| formula | space group | system | functional | result | measured |
|---|---|---|---|---|---|
| Dion–Jacobson phase CsSr<sub>2</sub>Nb<sub>3</sub>O<sub>10</sub> | - | - | DFT-r2SCAN | volume per atom 15.0 Å³ per atom | volume = 14.71 Å³/atom (diffraction) |
| CaSn2Ge2Te5 | C2/m | temperature: 300 | PET-OMAD, anharmonic (SCPH) (on a structure that the potential relaxed and DFT didn't) | lowest static phonon frequency in the supercell at 300 K (SCPH, machine-learned potential) -12 cm^-1; static-limit frequency of the lowest-lying mode that doubles the unit cell, from SCPH at 300 K with a machine-learned force field 11 cm^-1; static SCPH frequency of the lowest zone-center optical mode (when polar) at 300 K using an MLIP -12 cm^-1; anharmonicity measure σ^A at 300 K (SCPH, MLIP) 0.40; vibrational contribution to the free energy at 300 K by SCPH with a machine-learned force field (MLFF) -70.3 meV atom⁻¹; lowest temperature of dynamical stability from SCPH with an MLIP 410 K | - |
| tetragonal NaBiMo<sub>2</sub>O<sub>8</sub> | I-4 | - | DFT-HSE06 | theoretical VBM–CBM gap 3.58 eV | - |
| KIrSe2 | R-3m | - | DFT-HSE06 | theoretical VBM–CBM gap 1.94 eV | - |
| rhombohedral Li<sub>8</sub>Pb<sub>3</sub> | R-3m | - | DFT-r2SCAN | ρ 5.41 g/cc; ΔE vs. competing phases -2 meV atom⁻¹; cohesive energy of the solid 2.31 eV/atom; DOS(E<sub>F</sub>) 0.19 per eV per atom | - |
| MnSi | Pm-3m | no spin | DFT-r2SCAN | volume per atom 10.6 Å³ per atom | MnSi (P213): volume = 11.82 Å³/atom (diffraction) |
| Heusler Ni<sub>2</sub>MnSi | - | - | DFT-r2SCAN | volume per atom 11.3 Å³ per atom | - |
| YFeRuB2 | Fdd2 | - | DFT-r2SCAN | net magnetic moment μ 0.00 μ_B/atom | - |
| CaMgBeN2 | C2/m | - | DFT-HSE06 | theoretical lowest direct bandgap 2.35 eV | - |
| monoclinic molybdenum trioxide | Cc | - | r²SCAN+rVV10 | net magnetic moment μ 0.00 μ_B/atom | - |
| rhombohedral Nb<sub>5</sub>B<sub>8</sub>Cl<sub>2</sub> | R-3m | - | DFT-r2SCAN | E<sub>form</sub> -0.87 eV/atom | - |
| TlGaCl4 | I41/a | - | DFT-r2SCAN | volume per atom 29.8 Å³ per atom | - |